First-principles data

r2SCAN+rVV10 predicts that MnHfI$_6$ [P$\bar{3}$1c] has an atomic volume of 37.3 Å³/atom.
r2SCAN predicts that perovskite TlMnF$_3$ has an atomic volume of 15.1 Å³/atom.
HSE06+D3 gives chalcopyrite BeSnAs$_2$ an atomic volume of 21.2 Å³/atom.
r2SCAN+rVV10 gives MnFeGa$_2$ [P4/mmm] an atomic volume of 13.3 Å³/atom.
Experiment gives Sr4Mn3O10 (Cmce) a volume of 12.58 Å³/atom (293 K, diffraction). r2SCAN+U gives Sr4Mn3O10 [Cmce] an atomic volume of 12.6 Å³/atom.
PBEsol gives AgCd$_7$ [P$\bar{6}$m2] an atomic volume of 19.9 Å³/atom.
r2SCAN gives Ba$_3$Bi$_5$O$_{12}$ [Ia$\bar{3}$d] an atomic volume of 18.6 Å³/atom.
r2SCAN gives LaYMg$_6$ [R$\bar{3}$m] an atomic volume of 25.2 Å³/atom.
HSE06 gives Zn2GaO2N [Cmc21] an atomic volume of 11.7 Å³/atom.
rev-vdW-DF2 predicts that Cs3ReO4 [I-42m] has an atomic volume of 23.6 Å³/atom.
r2SCAN predicts that Sc$_4$Sb$_3$Te [Cmmm] has an atomic volume of 25.4 Å³/atom.
In the lab, La2TiO5 (Pnma) shows a volume of 15.46 Å³/atom (293 K, diffraction). HSE06 gives orthorhombic La$_2$TiO$_5$ an atomic volume of 15.4 Å³/atom.
HSE06+D3 predicts that Cu$_2$BeSiTe$_4$ [I$\bar{4}$2m] has an atomic volume of 23.9 Å³/atom.
r2SCAN gives Zr$_2$P$_3$S [P4mm] an atomic volume of 17.0 Å³/atom.
r2SCAN+rVV10 predicts that LiIn$_4$AlSe$_8$ [P$\bar{4}$2m] has an atomic volume of 27.4 Å³/atom.
r2SCAN gives YZrPt6 [P4/mmm] an atomic volume of 16.7 Å³/atom.
r2SCAN+U predicts that SrW$_2$O$_6$ [C2/m] has an atomic volume of 14.4 Å³/atom.
r2SCAN gives Ga$_4$AsP$_3$ [P$\bar{4}$3m] an atomic volume of 20.9 Å³/atom.
r2SCAN predicts that Pr$_2$TiO$_5$ [Pnma] has an atomic volume of 15.2 Å³/atom.
r2SCAN gives Mg$_2$Ge$_2$Sb$_3$P [C2] an atomic volume of 28.7 Å³/atom.
In the lab, P4Se5 (Pna21) shows a volume of 26.48 Å³/atom (diffraction). r2SCAN+rVV10 predicts that P$_4$Se$_5$ [P2$_1$] has an atomic volume of 26.5 Å³/atom.
r2SCAN+rVV10 gives Ga3AlP4 [P-43m] an atomic volume of 20.2 Å³/atom.
r2SCAN gives Cd2Si2As3P [C2] an atomic volume of 23.2 Å³/atom.
In the lab, Ag2Se (P212121) shows a volume of 19.80 Å³/atom (diffraction). r2SCAN predicts that Ag2Se [P212121] has an atomic volume of 20.1 Å³/atom.